crystal	space group	case	theory	formation energy [eV per atom]	expt.
BaSrGaTaO6	F-43m	-	r2SCAN	-3.02	-
Ge$_{2}$K$_{2}$O$_{7}$Pb$_{2}$	P$\bar{3}$	-	r2SCAN	-1.76	-
GaIn$_{31}$N$_{32}$	Pm$\bar{3}$m	-	r2SCANh	0.07	-
Ga2Ti7O6	C2/m	-	r2SCAN	-2.35	-
Pb$_{8}$RuSn$_{7}$Te$_{16}$	Cm	-	r2SCAN+rVV10	-0.31	-
CdCl$_{6}$Rb$_{4}$	R$\bar{3}$c	-	r2SCAN+rVV10	-2.09	formation enthalpy -2180 kJ/mol (by solution calorimetry)
La$_{2}$O$_{5}$Zr	C2/c	spin polarization neglected	r2SCAN	-3.73	-
NaRh2Sn	P63/mmc	no spin	r2SCAN	0.00	-
S$_{4}$SnZn$_{2}$	I$\bar{4}$2m	-	r2SCAN+rVV10	-0.73	-
Mg$_{2}$S$_{4}$SeZn$_{3}$	Cm	-	r2SCAN	-1.21	-
Na$_{5}$O$_{5}$Sb	C2/m	-	r2SCAN	-1.71	-
In$_{3}$S$_{4}$	I$\bar{4}$3m	-	r2SCAN	-0.67	-
Hf15PdSi16	Cm	-	r2SCAN	-0.78	-
Ca$_{2}$InPt$_{2}$	C2/c	-	r2SCAN+rVV10	-0.96	-
pyrochlore Lu$_{2}$Mn$_{2}$O$_{7}$	-	-	HSE06	-2.64	-
AgMg$_{2}$Sc	F$\bar{4}$3m	-	r2SCAN	-0.14	-
Ni$_{2}$O$_{8}$P$_{2}$Sr	P$\bar{1}$	-	r2SCAN+U	-2.42	-
Au$_{4}$Zr	I4/m	-	r2SCAN	-0.45	-
Ir8As23Se	Pm	-	r2SCAN	-0.47	-
C$_{4}$Y$_{3}$	P4/mnc	-	r2SCAN	-0.47	-
CoMn	Pm$\bar{3}$m	-	r2SCAN	-0.12	-
BeCu$_{2}$S$_{4}$Si	I$\bar{4}$2m	-	r2SCAN+rVV10	-0.71	-
Hf5Co2Sb2	Cmcm	no spin	r2SCAN	-0.45	-
CdInSbTe	R3m	-	HSE06+D3	-0.28	-
La$_{4}$N$_{5}$Th	I4/m	spin polarization neglected	r2SCAN	-1.62	-
Hg8Cd3WTe12	P1	-	r2SCAN+rVV10	-0.11	-
LiPd6Pb	Fm-3m	-	r2SCAN	-0.27	-
antiperovskite Fe$_{3}$NRh	-	-	r2SCAN	-0.14	-
InNZr$_{2}$ MAX phase	-	-	r2SCAN+rVV10	-1.27	-
LiNbO3-type O$_{3}$PbZn	-	-	r2SCAN	-1.21	-
TaNbV2Ni2	Amm2	-	r2SCAN	-0.19	-
silver indium molybdate	P2/c	-	HSE06	-1.64	-